Computed values

Formula & Space group & Case & Functional & Result & observed \\
\hline
zinc germanium nitride (ZnGeN2) & R-3m & +2.4% biaxial strain in the (0001) plane & DFT-PBEsol & elastic tensor component C13 80.71 GPa; elastic tensor component C33 374.1 GPa; elastic tensor component C44 43.41 GPa; strain energy per atom 15.95 meV atom⁻¹; average in-plane stress (σ_xx + σ_yy)/2 (tensile > 0) 11.41 GPa; VRH Poisson's ratio 0.303 & - \\
HfTiCN & P4/mmm & - & DFT-PBEsol & elastic tensor component C13 106.9 GPa; elastic tensor component C33 555.0 GPa; elastic tensor component C44 173.4 GPa; direction-averaged Drude plasma frequency 5.965 eV; free-carrier plasma energy in the ab plane 5.891 eV; Drude ħω_p (c-axis component) 6.112 eV & - \\
zinc silicon nitride (ZnSiN2) & R-3m & - & DFT-PBEsol & elastic tensor component C13 103.4 GPa; elastic tensor component C33 502.8 GPa; elastic tensor component C44 65.18 GPa; VRH Poisson's ratio 0.285; aggregate compressional wave velocity V_P 8.448 km s⁻¹; transverse sound velocity v_t of the polycrystalline aggregate 4.632 km s⁻¹ & - \\
LiRbS & P4/nmm & - & DFT-PBEsol & elastic tensor component C13 17.95 GPa; elastic tensor component C33 39.09 GPa; elastic tensor component C44 13.66 GPa; VRH Poisson's ratio 0.244; aggregate compressional wave velocity V_P 4.054 km s⁻¹; transverse sound velocity v_t of the polycrystalline aggregate 2.360 km s⁻¹ & - \\
GaCo2Nb & P4/mmm & - & DFT-PBEsol & elastic tensor component C13 171.8 GPa; elastic tensor component C33 306.9 GPa; elastic tensor component C44 121.9 GPa; direction-averaged Drude plasma frequency 5.316 eV; free-carrier plasma energy in the ab plane 5.362 eV; Drude ħω_p (c-axis component) 5.224 eV & - \\
PdCd & P4/mmm & - & DFT-PBEsol & elastic tensor component C13 128.2 GPa; elastic tensor component C33 165.1 GPa; elastic tensor component C44 77.58 GPa; VRH Poisson's ratio 0.350; aggregate compressional wave velocity V_P 4.266 km s⁻¹; transverse sound velocity v_t of the polycrystalline aggregate 2.047 km s⁻¹ & - \\
InYN2 & P-4m2 & - & DFT-PBEsol & elastic tensor component C13 109.3 GPa; elastic tensor component C33 137.9 GPa; elastic tensor component C44 42.68 GPa; VRH Poisson's ratio 0.376; aggregate compressional wave velocity V_P 5.374 km s⁻¹; transverse sound velocity v_t of the polycrystalline aggregate 2.394 km s⁻¹ & - \\
AlInN2 & R3m & -1.5% biaxial strain in the (0001) plane & DFT-PBEsol & elastic tensor component C13 96.97 GPa; elastic tensor component C33 372.4 GPa; elastic tensor component C44 58.26 GPa; strain energy per atom 6.308 meV atom⁻¹; average in-plane stress (σ_xx + σ_yy)/2 (tensile > 0) -5.269 GPa; VRH Poisson's ratio 0.313 & - \\
TaHfC2 & P4/mmm & - & DFT (LDA) & elastic tensor component C13 118.3 GPa; elastic tensor component C33 721.3 GPa; elastic tensor component C44 197.1 GPa; VRH Poisson's ratio 0.205; aggregate compressional wave velocity V_P 6.638 km s⁻¹; transverse sound velocity v_t of the polycrystalline aggregate 4.042 km s⁻¹ & - \\
hexagonal zinc telluride & P63mc & at 4.5 GPa & DFT-PBEsol & elastic tensor component C13 46.26 GPa; elastic tensor component C33 124.1 GPa; elastic tensor component C44 18.70 GPa; VRH Poisson's ratio 0.350; aggregate compressional wave velocity V_P 4.049 km s⁻¹; transverse sound velocity v_t of the polycrystalline aggregate 1.946 km s⁻¹ & ZnTe (F-43m) at ambient pressure: Poisson's ratio 0.3, longitudinal speed of sound 3.8 km/s (298 K) \\
Ti2CO & R-3m & - & DFT-r2SCAN & elastic tensor component C13 138.3 GPa; elastic tensor component C33 424.8 GPa; elastic tensor component C44 144.8 GPa; direction-averaged Drude plasma frequency 5.718 eV; free-carrier plasma energy in the ab plane 6.600 eV; Drude ħω_p (c-axis component) 3.314 eV & - \\
NiCuAl & P3m1 & - & DFT-PBEsol & elastic tensor component C13 95.80 GPa; elastic tensor component C33 301.1 GPa; elastic tensor component C44 58.00 GPa; VRH Poisson's ratio 0.328; aggregate compressional wave velocity V_P 5.774 km s⁻¹; transverse sound velocity v_t of the polycrystalline aggregate 2.923 km s⁻¹ & - \\
Mg2CaAs2 & P-3m1 & - & DFT-PBEsol & elastic tensor component C13 27.34 GPa; elastic tensor component C33 88.01 GPa; elastic tensor component C44 42.13 GPa; VRH Poisson's ratio 0.212; aggregate compressional wave velocity V_P 5.490 km s⁻¹; transverse sound velocity v_t of the polycrystalline aggregate 3.319 km s⁻¹ & - \\
AlBNSb & R3m & - & DFT-PBEsol & elastic tensor component C13 54.48 GPa; elastic tensor component C33 258.7 GPa; elastic tensor component C44 37.82 GPa; VRH Poisson's ratio 0.284; aggregate compressional wave velocity V_P 6.218 km s⁻¹; transverse sound velocity v_t of the polycrystalline aggregate 3.415 km s⁻¹ & - \\
NiCuGa & P3m1 & - & DFT-r2SCAN & elastic tensor component C13 106.3 GPa; elastic tensor component C33 279.6 GPa; elastic tensor component C44 48.25 GPa; direction-averaged Drude plasma frequency 5.965 eV; free-carrier plasma energy in the ab plane 5.578 eV; Drude ħω_p (c-axis component) 6.672 eV & - \\
BiBaLi & P63/mmc & - & DFT (LDA) & elastic tensor component C13 21.52 GPa; elastic tensor component C33 43.55 GPa; elastic tensor component C44 28.34 GPa; VRH Poisson's ratio 0.199; aggregate compressional wave velocity V_P 3.245 km s⁻¹; transverse sound velocity v_t of the polycrystalline aggregate 1.989 km s⁻¹ & - \\
Ti2CAs & R-3m & - & DFT-r2SCAN & elastic tensor component C13 126.9 GPa; elastic tensor component C33 282.7 GPa; elastic tensor component C44 119.9 GPa; direction-averaged Drude plasma frequency 4.160 eV; free-carrier plasma energy in the ab plane 4.956 eV; Drude ħω_p (c-axis component) 1.669 eV & - \\
stumpflite (PtSb) & - & - & DFT-r2SCAN & elastic tensor component C13 102.2 GPa; elastic tensor component C33 242.3 GPa; elastic tensor component C44 27.25 GPa; direction-averaged Drude plasma frequency 6.485 eV; free-carrier plasma energy in the ab plane 6.524 eV; Drude ħω_p (c-axis component) 6.406 eV & - \\
Ni2Ti3 & P-3m1 & - & DFT-PBEsol & elastic tensor component C13 114.6 GPa; elastic tensor component C33 182.8 GPa; elastic tensor component C44 36.91 GPa; largest single-site spin moment (m_max) 0.511 μB; direction-averaged Drude plasma frequency 3.300 eV; free-carrier plasma energy in the ab plane 3.273 eV & - \\
Mo2CSi & P-6m2 & - & DFT-r2SCAN & elastic tensor component C13 185.8 GPa; elastic tensor component C33 536.8 GPa; elastic tensor component C44 206.6 GPa; direction-averaged Drude plasma frequency 3.965 eV; free-carrier plasma energy in the ab plane 3.475 eV; Drude ħω_p (c-axis component) 4.798 eV & - \\
AlB2-type yttrium diboride & - & at 12 GPa & DFT-PBEsol & elastic tensor component C13 123.3 GPa; elastic tensor component C33 418.1 GPa; elastic tensor component C44 202.2 GPa; VRH Poisson's ratio 0.167; aggregate compressional wave velocity V_P 9.138 km s⁻¹; transverse sound velocity v_t of the polycrystalline aggregate 5.778 km s⁻¹ & - \\
B2NP & P3m1 & - & GFN1-xTB (tight binding) & elastic tensor component C13 80.12 GPa; elastic tensor component C33 621.4 GPa; elastic tensor component C44 149.1 GPa; VRH Poisson's ratio 0.184; Vickers hardness (empirical model) 26.31 GPa; aggregate compressional wave velocity V_P 12.08 km s⁻¹ & - \\
TiAl & P63/mmc & - & DFT-r2SCAN & elastic tensor component C13 77.40 GPa; elastic tensor component C33 236.9 GPa; elastic tensor component C44 87.75 GPa; VRH Poisson's ratio 0.297; aggregate compressional wave velocity V_P 7.012 km s⁻¹; transverse sound velocity v_t of the polycrystalline aggregate 3.769 km s⁻¹ & TiAl (γ, P4/mmm): Poisson's ratio 0.238 \\
Sn2AuAg & P-3m1 & - & DFT-PBEsol & elastic tensor component C13 54.70 GPa; elastic tensor component C33 143.7 GPa; elastic tensor component C44 30.04 GPa; direction-averaged Drude plasma frequency 7.221 eV; free-carrier plasma energy in the ab plane 7.690 eV; Drude ħω_p (c-axis component) 6.177 eV & - \\
MgHgS2 & P3m1 & - & DFT-PBEsol & elastic tensor component C13 42.47 GPa; elastic tensor component C33 88.16 GPa; elastic tensor component C44 13.55 GPa; VRH Poisson's ratio 0.375; aggregate compressional wave velocity V_P 3.989 km s⁻¹; transverse sound velocity v_t of the polycrystalline aggregate 1.784 km s⁻¹ & - \\
WC-type molybdenum phosphide & - & - & DFT-PBEsol & elastic tensor component C13 166.4 GPa; elastic tensor component C33 517.9 GPa; elastic tensor component C44 183.2 GPa; VRH Poisson's ratio 0.246; aggregate compressional wave velocity V_P 7.615 km s⁻¹; transverse sound velocity v_t of the polycrystalline aggregate 4.421 km s⁻¹ & - \\
CuRuTi2 & P4/mmm & - & DFT-PBEsol & elastic tensor component C13 143.4 GPa; elastic tensor component C33 217.3 GPa; elastic tensor component C44 71.58 GPa; VRH Poisson's ratio 0.334; aggregate compressional wave velocity V_P 5.946 km s⁻¹; transverse sound velocity v_t of the polycrystalline aggregate 2.967 km s⁻¹ & - \\
PtPdGe & I-4m2 & - & DFT-r2SCAN & elastic tensor component C13 154.4 GPa; elastic tensor component C33 193.8 GPa; elastic tensor component C44 50.88 GPa; VRH Poisson's ratio 0.386; aggregate compressional wave velocity V_P 4.311 km s⁻¹; transverse sound velocity v_t of the polycrystalline aggregate 1.860 km s⁻¹ & - \\
Cu2AgPt & I-4m2 & - & DFT-r2SCAN & elastic tensor component C13 147.5 GPa; elastic tensor component C33 210.3 GPa; elastic tensor component C44 55.47 GPa; direction-averaged Drude plasma frequency 6.739 eV; free-carrier plasma energy in the ab plane 6.759 eV; Drude ħω_p (c-axis component) 6.697 eV & - \\
2H-tin disulfide & - & -0.5% biaxial strain in the (0001) plane & PBE+D3(BJ) & elastic tensor component C13 13.84 GPa; elastic tensor component C33 30.56 GPa; elastic tensor component C44 10.81 GPa; strain energy per atom 0.592 meV atom⁻¹; VRH Poisson's ratio 0.238 & unstrained SnS2 (2H (also labelled 1T), trigonal berndtite, P-3m1): C33 39 GPa (single crystal, 295 K, rho*v_L^2 from time-domain Brillouin scattering velocity) \\
stishovite (SiO2) & P42/mnm & at 4 GPa & DFT-PBEsol & elastic tensor component C13 196.9 GPa; elastic tensor component C33 737.3 GPa; elastic tensor component C44 247.5 GPa; VRH Poisson's ratio 0.220; aggregate compressional wave velocity V_P 11.83 km s⁻¹; transverse sound velocity v_t of the polycrystalline aggregate 7.090 km s⁻¹ & SiO2 (P42/mnm) at ambient pressure: transverse speed of sound 7.174 km/s (polycrystal, ultrasonic); SiO2 (stishovite (rutile structure), P42/mnm) at ambient pressure: C13 203 GPa (298 K), C33 776 GPa (298 K), C44 252 GPa (298 K); SiO2 (stishovite, P42/mnm): Poisson's ratio 0.217 (298 K, isotropic aggregate average from single-crystal elastic constants); SiO2 (stishovite, P42/mnm) at ambient pressure: longitudinal speed of sound 11.7 km/s (298 K, isotropic average from elastic moduli) \\
CuAl & P63/mmc & - & DFT-r2SCAN & elastic tensor component C13 75.86 GPa; elastic tensor component C33 268.3 GPa; elastic tensor component C44 56.43 GPa; VRH Poisson's ratio 0.294; aggregate compressional wave velocity V_P 6.037 km s⁻¹; transverse sound velocity v_t of the polycrystalline aggregate 3.258 km s⁻¹ & - \\